Computed values

HSE06 gives monoclinic Gd2SiO5 a calculated min. direct gap of 6.60 eV. In the lab, it shows a band gap of 5.95 eV (monoclinic, single crystal).
HSE06 gives Bi3YO6 [R-3, no. 148] a calculated min. direct gap of 3.62 eV.
HSE06 predicts that La2TeS2 [I-42d, no. 122] has a calculated min. direct gap of 2.02 eV.
HSE06+D3 gives BiInF8 [Cmmm] a calculated min. direct gap of 3.31 eV, a calculated band gap with SOC of 3.12 eV, a D_calc of 5.57 g cm⁻³ and a decomposition energy (negative if stable) of 69 meV atom⁻¹.
r2SCAN predicts that Ca6Cd2As2S5 [Cmmm] has a calculated min. direct gap of 1.08 eV.
HSE06 predicts that TlLiO2 [I41/amd, no. 141] has a calculated min. direct gap of 2.55 eV and a calculated band gap with SOC of 1.23 eV.
HSE06 predicts that V3Ga2Ca3O12 [Ia-3d, no. 230] has a calculated min. direct gap of 2.82 eV and a calculated band gap with SOC of 2.82 eV.
HSE06 gives cubic ZrBaO3 [Pm-3m, no. 221] a calculated min. direct gap of 4.97 eV and a calculated band gap with SOC of 4.66 eV. Experimentally, ZrBaO3 (Pm-3m) has a smallest direct gap of 4.86 eV (cubic perovskite, UV-visible transmittance) and a band gap of 5.1 eV (powder, UV-vis diffuse reflectance).
HSE06 gives Ta4Zr3Ba8O24 [P-3m1, no. 164] a calculated min. direct gap of 4.59 eV.
HSE06 predicts that MgPH [P42/mbc, no. 135] has a calculated min. direct gap of 3.05 eV, a D_calc of 1.78 g cm⁻³ and a decomposition energy (negative if stable) of 42 meV atom⁻¹.
r²SCAN+U+rVV10 predicts that Mo2CaF14 [R-3, no. 148] has a calculated min. direct gap of 4.06 eV and a calculated band gap with SOC of 4.06 eV.
HSE06 predicts that AlCuTeS [Pmc21, no. 26] has a calculated min. direct gap of 1.10 eV.